DFT results

Q: What does MACE-MPA-0+D3(BJ) (machine-learned potential) give for YScTa2O8 (#3)?
A: The formation energy is -3.43 eV per atom.

Q: What does DFT (PBE) give for LaAl2GaO6 (#146) (remark: doubtful: it includes the strain energy of another functional's geometry)?
A: The formation energy is -2.65 eV per atom.

Task: estimate the DFT-LDA result for BiSbSeTe2 (#160).
Answer: formation energy -0.19 eV per atom

Task: estimate the DFT (PBE) result for FeCo8Se4S4 (I4/mmm) (remark: doubtful: it includes the strain energy of another functional's geometry).
Answer: formation energy -0.32 eV per atom

Q: What does BLYP give for chromium tetraboride (CrB4) (#71) (remark: doubtful: it includes the strain energy of another functional's geometry)?
A: The formation energy is -0.20 eV per atom.

Q: What does DFT (PBEsol) give for ordered Sn0.75Si0.25O2 (#3)?
A: The formation energy is -1.96 eV per atom.

Task: estimate the DFT (PBE) result for Pt2InAs (Pmn21) (remark: doubtful: it includes the strain energy of another functional's geometry).
Answer: formation energy -0.31 eV per atom

Q: What does DFT (PBE) give for AuInTe2 (#156)?
A: The formation energy is -0.20 eV per atom.

Q: What does DFT (PBE) give for ordered PtSi0.5Ge0.5 (#26)?
A: The formation energy is -0.54 eV per atom.

Q: What does r2SCAN meta-GGA give for TiTaW2 (Cmm2) (remark: doubtful: it includes the strain energy of another functional's geometry)?
A: The formation energy is 0.03 eV per atom.

Q: What does SevenNet-l3i5 (machine-learned potential) give for baddeleyite-type NbNO (#14)?
A: The formation energy is -1.65 eV per atom.

Q: What does DFT (PBEsol) give for Hf2ZrCN2 (#6)?
A: The formation energy is -1.69 eV per atom.

Task: estimate the DFT (PBE) result for W2NbVO8 (Cmm2).
Answer: formation energy -2.17 eV per atom

Task: estimate the PET-OMat-S (machine-learned potential) result for NbSnS3Se (Cm) (remark: doubtful: it includes the strain energy of another functional's geometry).
Answer: formation energy -0.60 eV per atom

Q: What does DFT (PBE) give for Ba4BiP (#63)?
A: The formation energy is -0.75 eV per atom.

Q: What does WC give for hexagonal zinc sulfide?
A: The formation energy is -0.82 eV per atom.
In the lab, ZnS (cubic, F-43m) shows a formation enthalpy of -205.2 kJ/mol (298 K).

Task: estimate the DFT (PBE) result for Pt5Pd2NiSi8 (#6).
Answer: formation energy -0.62 eV per atom

Q: What does TPSS give for Li3NbTe4 (#215)?
A: The formation energy is -0.68 eV per atom.

Task: estimate the SevenNet-0 (machine-learned potential) result for Co2CuAu3In6 (#10).
Answer: formation energy -0.03 eV per atom

Task: estimate the DFT-LDA result for HfTiS2Se2 (#10) (remark: doubtful: it includes the strain energy of another functional's geometry).
Answer: formation energy -1.39 eV per atom

Q: What does SevenNet-0 (machine-learned potential) give for ZrNiSi2 (Pmn21)?
A: The formation energy is -0.65 eV per atom.

Q: What does RPBE give for a nanosheet of YBiO2Cl2 (remark: doubtful: it includes the strain energy of another functional's geometry)?
A: The formation energy is -2.02 eV per atom.

Task: estimate the PET-MAD-S 1.6+D3(BJ) (machine-learned potential) result for a sheet of MgSbSe3 (R-3) (1 layer).
Answer: formation energy -0.52 eV per atom

Task: estimate the PET-MAD-S 1.6 (machine-learned potential) result for Hf2TiC3 (#164).
Answer: formation energy -1.08 eV per atom

Task: estimate the rev-vdW-DF2 result for BiNbTe4 (Imma) (remark: doubtful: it includes the strain energy of another functional's geometry).
Answer: formation energy -0.19 eV per atom

Task: estimate the DFT (PBEsol) result for MgPt2Al (#4).
Answer: formation energy -0.86 eV per atom

Q: What does MACE-MPA-0 (machine-learned potential) give for Li2CuO2 (Immm)?
A: The formation energy is -1.48 eV per atom.
In experiments on it, the formation enthalpy is -780.6 kJ/mol (powder, 298 K, HCl solution calorimetry at room temperature).

Q: What does PET-OMAD-S (machine-learned potential) give for InSbTe3 (#160) (remark: doubtful: it includes the strain energy of another functional's geometry)?
A: The formation energy is -0.19 eV per atom.

Task: estimate the DFT (PBEsol) result for TaSi2C3 (#156).
Answer: formation energy 0.00 eV per atom

Task: estimate the DFT (PBE) result for h-magnesium oxide (remark: doubtful: it includes the strain energy of another functional's geometry).
Answer: formation energy -2.66 eV per atom
Measurements on MgO (periclase) find a formation enthalpy of -143.81 kcal/mol (single crystal, 298.15 K, macrocrystal).

Task: estimate the DFT (PBEsol) result for ordered Sc0.5Ga0.5N (#156).
Answer: formation energy -1.13 eV per atom

Task: estimate the PBEsol+D3(BJ) result for gamma-aluminum hydride.
Answer: formation energy -0.05 eV per atom
Experimentally, AlH3 (Pnnm) has a formation enthalpy of -7.1 kJ/mol (powder, DSC).